Calculated properties

Within PBEsol, Ni2MnGa (space group I4/mmm) (at 10 GPa) is found to have a mean Fermi velocity of 4.024 10⁵ m/s, a largest spin moment on one atom of 3.112 μB, a magnetocrystalline anisotropy (positive for an easy axis) of -0.127 meV/atom, a magnetocrystalline anisotropy per volume (positive for an easy axis) of -1.837 MJ/m³ and an orbital moment of the most magnetic element of 0.023 μB. As measured, Ni2MnGa (phase not stated) at ambient pressure has an ordered moment of 2.8 μB (for Mn, 100 K, polarised neutron diffraction). As measured, Ni2MnGa (tetragonal martensite) at ambient pressure has a magnetic anisotropy constant of 0.117 MJ/m³ (single crystal, below 276 K).
Ta3Bi4 (space group I4/mmm) was studied in MS2, where its density of states within about 0.2 eV of the Fermi level equals 0.895 states/eV per atom.
Within r2SCAN, Mg6SnO8 (space group Fm-3m) (+1.5% biaxial strain in the (001) plane, other dimensions held) (remark: doubtful) is found to have a hole mass (harmonic mean over directions) of 1.608 m_e.
Within r2SCAN, Zr3Zn4Si2 (space group P-62m) is found to have an elastic constant C33 of 185.0 GPa, an elastic constant C44 of 102.5 GPa, a Poisson's ratio (Hill average) of 0.332, a longitudinal speed of sound in a polycrystal of 5.346 km/s, a transverse speed of sound in a polycrystal of 2.679 km/s and an elastic Debye temperature of 351.7 K.
hexagonal ZrO (at 10 GPa) was studied in r2SCAN, where its lattice constant a equals 5.203 Å, its lattice constant c equals 3.157 Å, its density equals 7.216 g/cm³, its mean distance to the nearest neighbour equals 2.160 Å, its shortest distance from Zr to its first shell of neighbours equals 2.125 Å and its longest distance from Zr to its first shell of neighbours equals 2.230 Å.
Ga5N2PAs2 (space group Imm2) was studied in SCAN+rVV10, where its density of states within about 0.2 eV of the Fermi level equals 0.012 states/eV per atom.
ZrRu3N4 (space group Cmmm) was studied in r2SCAN, where its volume equals 10.3 Å³ per atom.
AuCuZn4 (space group C2/m) was studied in PET-OMAD-S (machine-learned potential), where its formation energy equals -0.15 eV per atom.
Within RPA@r2SCAN, MoAu4 (space group I4/m) is found to have a formation energy of 0.27 eV per atom.
Within HSE06, BeHg3S4 (space group P-43m) (remark: doubtful: the k-mesh, or the interpolation on it, may be too coarse) is found to have an extinction coefficient at 589 nm of 0.171.
Within vdW-DF-C09, Re4CrSi3 (space group I4/mcm) is found to have a density of states within about 0.4 eV of the Fermi level of 0.785 states/eV per atom.
Cd6Si2NF (space group Fm-3m) was studied in WC, where its formation energy equals 0.16 eV per atom.
Within GW (G0W0 from r2SCAN), coesite (SiO2) (space group C2/c) (-0.8% biaxial strain in the (010) plane) is found to have a theoretical smallest direct gap of 9.231 eV. In the lab, unstrained SiO2 (P42/mnm) shows an optical gap of 8.75 eV (single crystal, 290 K, optical absorption threshold).
orthorhombic SiS2 (-3% biaxial strain in the (010) plane) was studied in r2SCAN+D3(BJ), where its volume equals 23.4 Å³ per atom. In experiments on unstrained SiS2 (Ibam), the volume is 24.65 Å³/atom (diffraction).
InGa4AlN6 (space group P3) was studied in r2SCAN, where its onset of strong absorption (10 per μm) equals 3.767 eV, its reflectance at 589 nm equals 18.34 %, its refractive index at 589 nm equals 2.498, its extinction coefficient at 589 nm equals 0.004, its refractive index at 193 nm equals 2.701 and its extinction coefficient at 193 nm equals 1.130.
Within MS-PBEl, BaSrRu2O6 (space group Imm2) (+0.75% uniaxial strain along [001]) is found to have a net magnetic moment of 0.40 μB per atom.
ordered Ba0.5Sr0.5O2 (space group C2/m) (at 4 GPa) was studied in PBEsol, where its lattice constant a equals 6.563 Å, its lattice constant b equals 5.109 Å, its lattice constant c equals 5.138 Å, its density equals 5.570 g/cm³, its mean distance to the nearest neighbour equals 1.834 Å and its shortest distance from Ba to its first shell of neighbours equals 2.552 Å.
AsSb (space group P21/m) was studied in vdW-DF3-opt1 (remark: doubtful: it includes the strain energy of another functional's geometry), where its formation energy equals 0.11 eV per atom.
YNi2O6 (space group P-31m) was studied in PBEsol, where its theoretical band gap equals 0.00 eV.
Within HSE06, LiTaO3 (space group R-3c) is found to have a theoretical smallest direct gap of 4.891 eV. Experiment gives LiTaO3 (R3c) a smallest direct gap of 4.9 eV (298 K).
Within r2SCAN+D3(BJ), ordered Ga0.5Al0.5Se (space group P-6m2) (-3% biaxial strain in the (0001) plane, other dimensions held) is found to have a theoretical smallest direct gap of 2.594 eV.
Within HSE06, BaCuPS4 (space group I-4) (+1.5% biaxial strain in the (001) plane) is found to have a theoretical smallest direct gap of 3.451 eV, an energy relative to the unstrained cell of 1.264 meV/atom and a mean in-plane stress, positive in tension of 0.579 GPa.
Within GAM, TiCo4Al3 (space group I4/mmm) (at 9 GPa) is found to have a net magnetic moment of 0.15 μB per atom.
MnB4 (space group Pnnm) (+1% biaxial strain in the (100) plane) was studied in PBEsol, where its density of states within about 0.2 eV of the Fermi level equals 0.178 states/eV per atom, its spin polarisation near the Fermi level equals -19.42 %, its largest spin moment on one atom equals 0.562 μB, its energy relative to the unstrained cell equals 2.749 meV/atom and its mean in-plane stress, positive in tension equals 7.359 GPa.